Calculated properties

Sc6O5N [C2/m] (spin-orbit: if heavy) was studied in linear response in r2SCAN, where its electron-phonon coupling constant equals 0.52.
The (211) surface of MgNb2Si2 [P4/mbm] was studied in r²SCAN, where its E_vac − E_F equals 4.16 eV.
Within r²SCAN, Al3Ge2Sb3 [R3m] is found to have an atomic volume of 27.9 Å³ per atom.
Ca9Sn3Si4O16I8 [P1] was studied in r2SCAN+rVV10, where its atomic volume equals 20.1 Å³ per atom.
Within a search for other structures (r2SCAN, from learned potentials' guesses), CaCuP3 [P212121] is found to have a ΔE from this crystal to the lowest-energy alternative found by structure search of 16 meV per atom.
HfTa2C3 [Immm] was studied in r²SCAN, where its crystal density equals 13.87 g/cm3, its formation energy ΔE_cp relative to the most competing phases equals 4 meV per atom, its cohesive energy of the solid equals 8.37 eV/atom and its N(E_F) equals 0.26 per eV per atom.
Within r2SCAN+rVV10, AlGe8Sb [R3m] is found to have a net spin moment of 0.00 μB per atom.
Within r²SCAN, a (01-13) slab of Sr2SF2 [P-3m1] is found to have an E_surf of 0.55 J m-2.
Within r²SCAN, La4O4S3 [Amm2] is found to have a phonon thermal conductivity κ_ph in the direction where it is highest, from the Boltzmann equation with r2SCAN at 300 K of 7.74 W/(m·K).
Within r²SCAN, a (011) slab of ScTi(BO3)2 [P-1] is found to have an E_surf of 1.03 J m-2.
Within Boltzmann equation in the hybrid HSE06, spinel MnCr2S4 (remark: without scattering by spins) is found to have a lattice thermal conductivity anisotropy ratio κ_max/κ_min at 300 K (BTE, HSE06) of 1.00, a min. principal κ_L (300 K, BTE, HSE06) of 19.09 W/(m·K) and a HSE06 lattice thermal conductivity κ_lat at 300 K, averaged over x, y and z of 19.1 W/(m·K).
KBa2AlTe4 [Pnma] was studied in r2SCAN+rVV10, where its B_0 equals 26 GPa.
Within r²SCAN, CaAg11Al [C2/m] is found to have a net spin moment of 0.00 μB per atom.
A (100) slab of FeAlN2 [P-4m2] was studied in r²SCAN, where its E_surf equals 2.10 J m-2.
Bi2NiMnO6 [C2/c] was studied in r2SCAN+U, where its elastic shear modulus equals 71 GPa and its tensile modulus equals 182 GPa.
Mn5Fe2 [Cmmm] was studied in r²SCAN, where its crystal density equals 6.95 g/cm3, its formation energy ΔE_cp relative to the most competing phases equals 78 meV per atom, its cohesive energy of the solid equals 3.56 eV/atom and its N(E_F) equals 0.57 per eV per atom.
Within PBEsol, with HSE06's band energies, BeAlPTe [R3m] (carriers: electrons) is found to have a μ_e (best axis, full e–ph matrix elements) of 490 cm² V⁻¹ s⁻¹, a μ_e ⊥ c (tetragonal, trigonal or hexagonal) of 490 cm² V⁻¹ s⁻¹, an electron mobility weighted by the density-of-states effective mass to the power 3/2 of 360 cm² V⁻¹ s⁻¹, an electron momentum scattering time of 96 fs, an absolute value of the Seebeck coefficient S at n = 10¹⁸ cm⁻³ (n-type, same model) of 410 uV/K and a DOS effective mass m*_d of electrons with HSE06 band energies of 0.83 m_0.
Within HSE, ordered NaTa0.5Nb0.5O2 [P-6m2] is found to have a calculated lowest direct bandgap of 2.23 eV.
InGa12AlN14 [Pmm2] (temperature: 300, bands: hse06, doping: 19) was studied in Boltzmann transport with scattering in proportion to the density of states (r2SCAN's bands fitted to HSE06's, with spin-orbit coupling), where its n-type Seebeck coefficient S (10¹⁹ cm⁻³, 300 K, DOS-proportional scattering) equals -82 uV/K and its S (p = 10¹⁹ cm⁻³, T = 300 K, 1/τ ∝ DOS) equals 250 uV/K.
Zr3Al2 [P42/mnm] was studied in r²SCAN, where its formation energy from the elements equals -0.44 eV/atom. Experimentally, it has a formation enthalpy of -245 kJ/mol, or -0.5079 eV/atom (tetragonal Al2Zr3 type (tP20), 298 K, solution calorimetry in liquid Al).
Within GGA-PBEsol, LiGaTiGeO6 [R3] is found to have a calculated lowest direct bandgap of 3.07 eV.
Within r²SCAN, Cu2ZnO2 [P41212] is found to have a formation energy from the elements of -0.90 eV/atom.
Within HSE, LiWAs [F-43m] is found to have a calculated energy band gap of 0.00 eV.
Within r²SCAN, Tl2CuCdScTe4 [Cm] is found to have a r2SCAN BTE lattice thermal conductivity along c at 300 K of 0.22 W/(m·K).
Within HSE, La2MoO6 [I41/acd] is found to have a calculated energy band gap of 4.27 eV. As measured, it has an optical gap of 3.65 eV (at an unstated temperature, by reflection spectroscopy, on a powder).
A (01-1) slab of triclinic FeVO4 [P-1] was studied in r2SCAN+U, where its E_vac − E_VBM equals 7.28 eV.
Within r²SCAN, HgZn2Sb3 [Pbca] is found to have a B_0 of 51 GPa.
Within r2SCAN+rVV10, Ba8O7 [P4/mmm] is found to have a formation energy from the elements of -2.60 eV/atom.
Within HSE, RhIr2 [Immm] is found to have a calculated energy band gap of 0.00 eV.
Within an optimally tuned hybrid (PBE-based, with a spin-orbit correction), CsAgTe [P63/mmc] is found to have a calculated difference between the minimum direct gap and the fundamental gap with the optimally tuned hybrid functional of 0.00 eV.
ordered Hf0.5Zr0.5Au3 [Pmm2] was studied in revTPSS, where its net spin moment equals 0.00 μB per atom.
Within r²SCAN, CoAl5(BO3)6 [P321] is found to have a formation energy from the elements of -2.78 eV/atom.